Calculated properties

HfSn3O8 (Pm) by r2SCAN => volume 13.7 Å³ per atom
NiAs-type MgTe (P63/mmc), ε_biax = -1.5% in the (11-20) plane by HISS+SOC => theoretical band gap 1.51 eV [expt.: unstrained MgTe (F-43m): band gap 3.5 eV (quoted in the Experimental column of Table 1)]
Cd3HgSTe3 (Pm), at 6 gigapascals by HSE06 => volume 29.3 Å³ per atom
NaGaSi (P63/mmc) by rSCAN => mean electron mass 0.40 electron masses
Sc2AlN3 (Pmmm) by HSE06 => energy of formation -1.72 eV per atom
Cd4ZnS4Se (R3m), +3.6% biaxial strain in the (0001) plane by PBEsol (remark: doubtful) => static permittivity 10.9
CaCdPH (R-3m) by rev-vdW-DF2 (remark: without LO-TO splitting) => top optical phonon 1174 cm⁻¹
PuCl3 (P63/m), ε_biax = +4.5% in the (0001) plane by BLYP+U (remark: doubtful) => theoretical band gap 0.00 eV
Ca3Ir2Au (P4/mmm) by HSE06 => theoretical band gap 0.00 eV
FrK4Br5 (Immm) by HLE16 (remark: doubtful) => hole mass (harmonic mean over directions) 2.983 m_e
CsK3H4 (I4/mmm) by HSE06 => theoretical smallest direct gap 3.560 eV
Mn2FeHf3Sb6 (P-31m) by SevenNet-0 (machine-learned potential) => volume 22.4 Å³ per atom